{"compound": "PbCd2TiO6", "space_group": "R3", "system": "(01-12) surface", "method": "DFT-r2SCAN", "surface energy σ [J/m^2]": 1.0}
{"compound": "LiGaO2", "space_group": "P212121", "method": "DFT-HSE06", "calculated E_gap [eV]": 5.1, "expt.": "LiGaO2 (Pna21): band gap 5.6 eV (powder, optical band gap)"}
{"compound": "Ni2Nb3SbO12", "space_group": "Cmm2", "method": "r²SCAN+U", "ΔE_f [eV atom⁻¹]": -2.4}
{"compound": "MgNiAl2", "space_group": "Cmcm", "method": "r²SCAN, at 300 K with vibrations", "r2SCAN volume at room temperature including vibrational effects [Å³ per atom]": 15.78}
{"compound": "DyMgPdAg", "space_group": "F-43m", "method": "DFT-r2SCAN", "crystallographic density D_x [g/cm³]": 8.40, "formation energy with respect to competing phases [meV atom⁻¹]": 48, "DOS at E_F [per eV per atom]": 0.64}
{"compound": "TlBiS2", "space_group": "R-3m", "method": "DFT-r2SCAN", "G [GPa]": 24, "Young's modulus E [GPa]": 61}
{"compound": "Cu11Zn4GeSe16", "space_group": "R3m", "method": "DFT-r2SCAN", "bulk modulus [GPa]": 71}
{"compound": "Sc5O4N", "space_group": "I4/m", "method": "DFT-r2SCAN", "calculated E_gap [eV]": 0.0}